## palladium ditelluride (P-3m1)
PBEsol results
density of electronic states g(E) within roughly 0.2 eV on either side of the Fermi level: 0.491 states/eV per atom

## elemental tin (P63/mmc)
PBEsol results
density of electronic states g(E) within roughly 0.2 eV on either side of the Fermi level: 0.062 states/eV per atom

## BiO6Sn2Ta (Pmm2)
SevenNet-0 (machine-learned potential) results
formation enthalpy: -1.73 eV atom⁻¹

## zinc monoxide
r2SCAN+rVV10 results
computed energy gap: 1.19 eV
experiment: band gap 3.2 eV (300 K)

## zinc telluride (P6422)
Stillinger-Weber (force field) results
remark: doubtful: it relaxed to a cell whose proportions differ from the given one's by over 8%
lowest Γ-point phonon frequency excluding acoustic modes (imaginary reported as negative): 58.41 cm⁻¹

## rock-salt BaTe (Fm-3m)
GW (G₀W₀@PBE) results
computed direct band gap: 2.913 eV

## yttrium orthoniobate (Cmmm), pressure: 2.5 GPa
PBEsol results
CBM effective mass: 0.82 m0

## CoCu (P4/nmm)
PET-OMat-S (machine-learned potential) results
volume per atom: 11.3 A^3/atom

## La3AlC (Pm-3m)
SevenNet-l3i5 (machine-learned potential) results
volume per atom: 28.2 A^3/atom

## MoSe4W, nanosheet, in-plane strain: +1%, biaxial
MACE-MPA-0 (machine-learned potential) results
strain energy per atom: 2.990 meV atom⁻¹
average in-plane stress σ2D (+ tensile, − compressive): 1.462 N/m

## cobalt tetraphosphide (Immm), pressure: 12 GPa
PBE results
volume per atom: 13.1 A^3/atom

## ScSn2BiO6 (Imm2)
PBE results
CBM effective mass: 0.64 m0

## Pb2TiNbO6 (P4/mmm)
PBE results
volume per atom: 13.1 A^3/atom

## mercury(II) sulfide (P63mc)
PET-OMat-S (machine-learned potential) results
volume per atom: 27.0 A^3/atom
experiment: HgS (F-43m): volume 25.05 Å³/atom (diffraction)

## rock-salt RbH (Fm-3m)
PET-OMat-S (machine-learned potential) results
formation enthalpy: -0.18 eV atom⁻¹
experiment: formation enthalpy -52.3 kJ/mol, or -0.271 eV/atom (powder, tabulated standard enthalpy of formation)

## GaAl3Se4 (I-42m)
PBEsol results
formation enthalpy: -0.37 eV atom⁻¹

## RhRu2 (Cmcm), (100)-plane biaxial strain: -2%
PBEsol results
volume per atom: 13.0 A^3/atom

## N2NbTa (P3m1)
WC results
remark: doubtful: it includes the strain energy of another functional's geometry
formation enthalpy: -1.28 eV atom⁻¹

## hcp calcium metal (P63/mmc)
PET-MAD-S 1.6 (machine-learned potential) results
volume per atom: 43.5 A^3/atom
experiment: Ca (Fm-3m): volume 43.93 Å³/atom (298 K, diffraction)

## As2AuHgPb (Cm)
PET-MAD-S 1.6 (machine-learned potential) results
lowest Γ-point phonon frequency excluding acoustic modes (imaginary reported as negative): 13.03 cm⁻¹

## CCo2FeSn (P4/mmm), (001)-plane biaxial strain: +0.75%
PBE results
a-axis lattice constant: 3.868 angstrom
unit-cell parameter c: 3.873 angstrom
calculated density: 8.722 g cm⁻³
average nearest-neighbor distance: 2.095 angstrom
shortest Fe–neighbor distance in the first coordination shell: 1.937 angstrom
distance from iron to the furthest atom in its first coordination sphere: 1.937 angstrom

## CdKSb (P4/nmm), (001)-plane biaxial strain: +2%
PBEsol results
volume per atom: 31.9 A^3/atom

## HgS4Zn3 (P3m1), (0001)-plane biaxial strain: +0.75%
Stillinger-Weber (force field) results
strain energy per atom: 0.912 meV atom⁻¹
average in-plane stress (tensile positive): 0.937 GPa

## BiSbTe3 (P3m1), +3% uniaxial deformation along [11-20]
rev-vdW-DF2 results
volume per atom: 34.0 A^3/atom